[rigid-ion Morse (force field)] TiSi2O6 (C222, No. 21), (001)-plane biaxial strain: -3%: strain-induced change in total energy = 10.63 meV per atom, avg. in-plane stress (+ = tension) = -3.696 GPa
[DFT-PBEsol] W2Si3C5 (R3m), +2% uniaxial strain along [0001], other dimensions held: density of electronic states g(E) within roughly 0.2 eV on either side of the Fermi level = 0.271 states/eV per atom, strain-induced change in total energy = 6.878 meV per atom, axial stress under uniaxial loading (tensile positive) = 9.670 GPa
[DFT (LDA)] TiNbHf2O8 (P-42m, No. 111), (001)-plane biaxial strain: -1.5% (remark: doubtful): density of electronic states g(E) within roughly 0.4 eV on either side of the Fermi level = 0.380 states/eV per atom
[DFT-PBEsol] In3GaP4 (P-43m) (remark: doubtful: it includes the strain energy of another functional's geometry): E_f = -0.23 eV atom⁻¹
[HSE06@PBE] Sb2S3, two-dimensional structure, both in-plane lattice constants changed by +0.75%: calculated direct band gap = 1.874 eV
[DFT (LDA)] AlB3N2P2 (P-6m2, No. 187): elastic modulus C13 = -4.69 GPa, elastic modulus C33 = 28.96 GPa, elastic modulus C44 = 10.40 GPa, Poisson's ratio (Hill) = 0.287
[DFT-r2SCAN] InSc3YN5 (R3m, No. 160) (remark: doubtful: it includes the strain energy of another functional's geometry): E_f = -1.68 eV atom⁻¹
[DFT-r2SCAN] CuSn4 (Ccce), +3% biaxial strain in the (010) plane: calculated bandgap energy = 0.00 eV
[RPBE] LiYHfZrO6 (I-4): E_f = -3.05 eV atom⁻¹
[DFT-PBEsol] WSnS3Se, two-dimensional structure: ⟨dNN⟩ = 2.453 Å, thickness between the outermost atoms = 3.294 Å, cell length a = 3.256 Å, lattice constant b = 6.455 Å, average distance from the Sn site to its 6 nearest neighbors = 2.726 Å
[DFT-PBE] SnSb2Te4, two-dimensional structure, both in-plane lattice constants changed by +1.6%: lowest Γ-point phonon frequency excluding acoustic modes (imaginary reported as negative) = 29.56 cm^-1
[DFT-PBE] ordered Mg0.2Zn0.8O (P3m1, No. 156): directional harmonic mean hole mass ⟨1/mh*⟩⁻¹ = 0.691 m₀
[DFT-PBE] Co (Fm-3m, No. 225): cell volume per atom = 10.9 Å³ per atom [lab value: volume 11.13 Å³/atom (291 K, diffraction)]
[DFT-PBEsol] AuNi7 (Fm-3m, No. 225), shear strain of +1.5% between the [110] and [001] directions: calculated bandgap energy = 0.00 eV
[DFT-PBE] Sn2PbSrO6 (Pmm2, No. 25): E_f = -1.76 eV atom⁻¹
[DFT-PBEsol] Ga3P2As (Cm, No. 8), chemically ordered, Cm: calculated bandgap energy = 1.23 eV